DFT results

cubic ZnAgP (F-43m) / PBEsol (remark: without LO-TO splitting) / highest zone-center phonon: 159 cm-1
KLiTe (P4/nmm) / PET-OMAD-S (machine-learned potential) (remark: without LO-TO splitting) / highest zone-center phonon: 328 cm-1
Heusler AlRu2Nb, at 3 GPa / PET-OMAD-S (machine-learned potential) (remark: without LO-TO splitting) / highest zone-center phonon: 312 cm-1
cubic magnesium germanide, at 1.5 GPa / PBEsol (remark: without LO-TO splitting) / highest zone-center phonon: 262 cm-1
GaAlP2 (P3m1) / r²SCAN+D4 (remark: without LO-TO splitting) / highest zone-center phonon: 447 cm-1
rhombohedral zinc germanium nitride (ZnGeN2) (R-3m) / LDA (remark: without LO-TO splitting) / highest zone-center phonon: 643 cm-1 [measured: ZnGeN2 (Pna21): highest zone-centre phonon = 785.9 cm⁻¹ (single crystal, polarized micro-Raman)]
alpha′-InAg3 (Pm-3m) / PBEsol (remark: without LO-TO splitting) / highest zone-center phonon: 157 cm-1
trigonal Sn3STe2 (P-3m1) / PET-OMAD-S (machine-learned potential) (remark: without LO-TO splitting) / highest zone-center phonon: 172 cm-1
TiAgMoAl5 (P4/mmm) / PBEsol (remark: without LO-TO splitting) / highest zone-center phonon: 330 cm-1
rhombohedral ZnHgSeTe (R3m) / PBEsol (remark: without LO-TO splitting) / highest zone-center phonon: 175 cm-1
rock-salt tantalum carbide (Fm-3m), at 2 GPa / PET-OMAD-S (machine-learned potential) (remark: without LO-TO splitting) / highest zone-center phonon: 570 cm-1
rhombohedral ZrGeC2 (R3m) / MACE-MPA-0 (machine-learned potential) (remark: without LO-TO splitting) / highest zone-center phonon: 582 cm-1
Ruddlesden-Popper Sr2TiO4 (I4/mmm), -3% biaxial strain in the (001) plane / PBEsol (remark: without LO-TO splitting) / highest zone-center phonon: 646 cm-1 [measured: unstrained Sr2TiO4 (I4/mmm): highest zone-centre phonon = 578 cm⁻¹ (powder, Raman)]
trigonal TiWHfC3 (P3m1) / PET-OMAD-S (machine-learned potential) (remark: without LO-TO splitting) / highest zone-center phonon: 696 cm-1
rhombohedral ordered Cd0.5Hg0.5S (R3m) / PBEsol (remark: without LO-TO splitting) / highest zone-center phonon: 291 cm-1
tetragonal MoWGe2Si2 (P4/mmm) / r2SCAN (remark: without LO-TO splitting) / highest zone-center phonon: 428 cm-1
SrAl4 (I4/mmm), on the lattice of SrGa4 / PBEsol (remark: without LO-TO splitting) / highest zone-center phonon: 423 cm-1
hcp Mg (P63/mmc) / vdW-DF-C09 (remark: without LO-TO splitting) / highest zone-center phonon: 261 cm-1 [measured: highest zone-centre phonon = 7.23 THz (hcp, 290 K, Γ3+ mode, from force-constant fit to measured phonon data)]
hcp Hf (P63/mmc) / rev-vdW-DF2 (remark: without LO-TO splitting) / highest zone-center phonon: 79 cm-1
rock-salt potassium bromide, at 1.5 GPa / PBE (remark: without LO-TO splitting) / highest zone-center phonon: 124 cm-1 [measured: KBr (Fm-3m): highest zone-centre phonon = 115 cm⁻¹ (film, far-infrared transmission)]
tetragonal Al5PtW2 (P4/mmm) / PET-MAD-S 1.6 (machine-learned potential) (remark: without LO-TO splitting) / highest zone-center phonon: 359 cm-1
antifluorite lithium selenide (Fm-3m) / PBEsol (remark: without LO-TO splitting) / highest zone-center phonon: 351 cm-1
trigonal Al3AgCo (P3m1) / EAM (force field) (remark: without LO-TO splitting) / highest zone-center phonon: 308 cm-1
dolomite-type SrB2SnO6 / PBEsol (remark: without LO-TO splitting) / highest zone-center phonon: 1221 cm-1
cubic ZrSb (Fm-3m) / PBEsol (remark: without LO-TO splitting) / highest zone-center phonon: 206 cm-1
antifluorite Rb2S (Fm-3m) / PBEsol (remark: without LO-TO splitting) / highest zone-center phonon: 146 cm-1
tetragonal barium peroxide (I4/mmm) / PBEsol (remark: without LO-TO splitting) / highest zone-center phonon: 915 cm-1 [measured: highest zone-centre phonon = 843 cm⁻¹ (powder, Raman)]
tetragonal Rh2CaSi2 (I4/mmm) / PBEsol (remark: without LO-TO splitting) / highest zone-center phonon: 423 cm-1
cubic perovskite barium stannate, at 10 GPa / PBE (remark: without LO-TO splitting) / highest zone-center phonon: 666 cm-1 [measured: BaSnO3 (cubic perovskite, Pm-3m): highest zone-centre phonon = 723 cm⁻¹ (single crystal, LO3 mode, flux-grown, far-IR spectroscopy)]
AlB2-type yttrium diboride / PET-OMAD-S (machine-learned potential) (remark: without LO-TO splitting) / highest zone-center phonon: 619 cm-1
tetragonal HfTi2CN2 (I4/mmm) / PBEsol (remark: without LO-TO splitting) / highest zone-center phonon: 651 cm-1
tetragonal aluminum thiophosphate (AlPS4) (I-4) / PET-OMat-S (machine-learned potential) (remark: without LO-TO splitting) / highest zone-center phonon: 524 cm-1